First-principles data

Q: What does HSE06 give for AgCu2In5 (Cm) (remark: doubtful: the k-mesh, or the interpolation on it, may be too coarse)?
A: The density of states within about 0.2 eV of the Fermi level is 0.291 states/eV per atom.

Q: What does r2SCAN give for PtCu6In (P-6m2)?
A: The density of states within about 0.2 eV of the Fermi level is 0.328 states/eV per atom.

Task: estimate the r2SCAN result for rock-salt niobium carbide.
Answer: density of states within about 0.2 eV of the Fermi level 0.352 states/eV per atom, mean Fermi velocity 8.438 10⁵ m/s, shear modulus (Hill average) 210.9 GPa, Young's modulus (Hill average) 516.5 GPa, elastic constant C11 679.3 GPa and elastic constant C12 129.3 GPa
When it is measured, the shear modulus is 188 GPa (B1, 300 K), the Young's modulus is 488 GPa (room-temperature experiment of Brown et al. 1966), the C11 is 620 GPa (rock salt, single crystal) and the C12 is 200 GPa (rock salt, single crystal).

Task: estimate the TASK result for Al3PtTi2 (R-3m, no. 166).
Answer: density of states within about 0.2 eV of the Fermi level 0.740 states/eV per atom

Q: What does r2SCAN give for Ba3Cd2Pd2 (Immm, no. 71) (with the lattice vectors of Ba3Pd2Zn2)?
A: The density of states within about 0.2 eV of the Fermi level is 0.517 states/eV per atom.

Task: estimate the r2SCAN result for FeCo2Cd (P4/mmm).
Answer: density of states within about 0.2 eV of the Fermi level 0.441 states/eV per atom, mean Fermi velocity 5.384 10⁵ m/s, spin polarisation near the Fermi level -34.05 % and largest spin moment on one atom 3.062 μB

Q: What does vdW-DF-C09 give for Ga2Ge2Te5 (P-3m1, no. 164)?
A: The density of states within about 0.2 eV of the Fermi level is 0.354 states/eV per atom.

Task: estimate the rev-vdW-DF2 result for HfSnTaTe6 (P3m1, no. 156) (uniaxial [1-100] strain of +3%).
Answer: density of states within about 0.2 eV of the Fermi level 0.586 states/eV per atom, energy relative to the unstrained cell 4.286 meV/atom and uniaxial stress, positive in tension 1.643 GPa